Task: estimate the r2SCAN result for NiIr16Si15 (Cm, monoclinic) (remark: the magnetic order is undecided).
Answer: magnetic moment per atom 0.04 μB per atom

Task: estimate the r2SCAN result for scheelite-type calcium chromate.
Answer: magnetic moment per atom 0.00 μB per atom

Task: estimate the r2SCAN+rVV10 result for FeB-type LaSi (Pnma).
Answer: magnetic moment per atom 0.00 μB per atom

Q: What does r2SCAN give for BaCu2Sn2 (P4/nmm, tetragonal)?
A: The magnetic moment per atom is 0.00 μB per atom.

Q: What does PBEsol give for HoPtIn (P-62m, hexagonal) (remark: 4f moments left out)?
A: The magnetic moment per atom is 0.00 μB per atom.

Task: estimate the r2SCAN+rVV10 result for Cu10Sn3 (P63/m, hexagonal).
Answer: magnetic moment per atom 0.00 μB per atom

Q: What does HSE06 give for Mg4PdAl3Cr4S16 (P2/m, monoclinic)?
A: The magnetic moment per atom is 0.00 μB per atom.

Task: estimate the r2SCAN+rVV10 result for ScF3 (Pm-3m).
Answer: magnetic moment per atom 0.00 μB per atom

Q: What does r2SCAN+rVV10 give for MgZrN2 (I41/amd, tetragonal)?
A: The magnetic moment per atom is 0.00 μB per atom.

Task: estimate the r2SCAN+rVV10 result for K2Ni(NO3)4 (Cc, monoclinic) (remark: the magnetic order is undecided).
Answer: magnetic moment per atom 0.00 μB per atom

Task: estimate the r2SCAN+rVV10 result for Ge2Te3 (P-3, trigonal).
Answer: magnetic moment per atom 0.00 μB per atom

Q: What does r2SCAN+rVV10 give for SnSbTe3 (R-3)?
A: The magnetic moment per atom is 0.00 μB per atom.

Task: estimate the r2SCAN result for InAsTe (Pnma).
Answer: magnetic moment per atom 0.00 μB per atom

Q: What does r2SCAN+rVV10 give for LaGa (C2/m, monoclinic)?
A: The magnetic moment per atom is 0.00 μB per atom.

Task: estimate the r2SCAN+rVV10 result for Ag8Cu8Zn7HfSn8Se32 (P1, triclinic).
Answer: magnetic moment per atom 0.00 μB per atom

Task: estimate the PBE0 result for K8Li8Pb7MnF48 (P312) (remark: the magnetic order is undecided).
Answer: magnetic moment per atom 0.04 μB per atom

Q: What does r2SCAN+U give for Sr7BiW16O48 (P1, triclinic) (remark: the magnetic order is undecided)?
A: The magnetic moment per atom is 0.24 μB per atom.

Q: What does r2SCAN+rVV10 give for TaNi5 (C2/m, monoclinic)?
A: The magnetic moment per atom is 0.00 μB per atom.

Task: estimate the r2SCAN result for Zr3Ru4Ga (P4/mmm, tetragonal).
Answer: magnetic moment per atom 0.00 μB per atom

Task: estimate the r2SCAN result for CuSi35C36 (P3m1, trigonal).
Answer: magnetic moment per atom 0.00 μB per atom

Q: What does r2SCAN give for ZnInAsSe (I212121, orthorhombic)?
A: The magnetic moment per atom is 0.00 μB per atom.

Q: What does r2SCANh give for TbBiV2O8 (I-4m2, tetragonal) (remark: 4f moments left out)?
A: The magnetic moment per atom is 0.00 μB per atom.

Task: estimate the HSE06 result for M'-gadolinium tantalate (remark: the magnetic order is undecided).
Answer: magnetic moment per atom 0.00 μB per atom
As measured, GdTaO4 (C2/c) has a saturation moment per atom of 1.147 μB (powder, saturating magnetisation at 2 K and 9 T).

Task: estimate the r2SCAN result for spinel Ni2CoO4 (Fd-3m, cubic).
Answer: magnetic moment per atom 0.14 μB per atom

Q: What does r2SCAN give for Hf4RuCu (P4/mmm)?
A: The magnetic moment per atom is 0.00 μB per atom.

Task: estimate the r2SCAN result for BaSrLa4Be2O10 (P21).
Answer: magnetic moment per atom 0.00 μB per atom

Q: What does PBEsol give for HfNi2Rh (P4/mmm, tetragonal)?
A: The magnetic moment per atom is 0.00 μB per atom.

Q: What does r2SCANh give for Ag16Hg7PdGe8S32 (P1, triclinic) (remark: the magnetic order is undecided)?
A: The magnetic moment per atom is 0.03 μB per atom.

Q: What does r2SCAN+U give for CoTeO4 (P21/c)?
A: The magnetic moment per atom is 0.00 μB per atom.

Task: estimate the optB86b-vdW result for InSbSe (Pm, monoclinic).
Answer: magnetic moment per atom 0.00 μB per atom

Q: What does r2SCAN+rVV10 give for Ti3Re2Ag (P4/mmm, tetragonal)?
A: The magnetic moment per atom is 0.00 μB per atom.

Task: estimate the rev-vdW-DF2 result for InGaTe (P3m1).
Answer: magnetic moment per atom 0.00 μB per atom